Q: What does WC give for PdBaSiGe2 (space group Fmm2, No. 42)?
A: The density of states within about 0.4 eV of the Fermi level is 0.349 states/eV per atom.

Q: What does DFT-PBEsol give for cubic LaH$_{2}$?
A: The density of states within about 0.4 eV of the Fermi level is 0.311 states/eV per atom, the Drude plasma energy (mean over directions) is 3.932 eV and the resistivity times mean free path, ρλ (mean over directions) is 16.83 10⁻¹⁶ Ω m².
As measured, LaH2 (Fm-3m) has a plasma energy of 3.88 eV (film, ellipsometry).

Q: What does SCAN give for rock-salt LaSb (space group Fm-3m)?
A: The density of states within about 0.4 eV of the Fermi level is 0.142 states/eV per atom.

Task: estimate the AM05 result for MgCdSc$_{8}$Zr$_{2}$ (space group I4/mmm) (+1.6% biaxial strain in the (110) plane).
Answer: density of states within about 0.4 eV of the Fermi level 1.492 states/eV per atom

Task: estimate the DFT (LDA) result for In$_{3}$Al$_{2}$SbTe$_{6}$ (space group C2/m).
Answer: density of states within about 0.4 eV of the Fermi level 0.319 states/eV per atom and energy of mixing from InSbTe2 and InAlTe2 in the R-3m structure 11.72 meV/atom

Q: What does DFT-PBEsol give for Pt4Au (space group I4/m)?
A: The density of states within about 0.4 eV of the Fermi level is 1.262 states/eV per atom.

Q: What does N12 give for Rb$_{2}$AuBr$_{3}$Cl (space group Amm2)?
A: The density of states within about 0.4 eV of the Fermi level is 0.347 states/eV per atom.

Task: estimate the DFT-PBEsol result for Sr2Sc2InGa (space group Imma).
Answer: density of states within about 0.4 eV of the Fermi level 0.737 states/eV per atom, shear modulus (Hill average) 19.10 GPa, Young's modulus (Hill average) 48.97 GPa, highest zone-centre vibration of the computed cell 230.7 cm⁻¹, energy of mixing from SrScIn and SrScGa in the P4/nmm structure 5.953 meV/atom and Poisson's ratio (Hill average) 0.282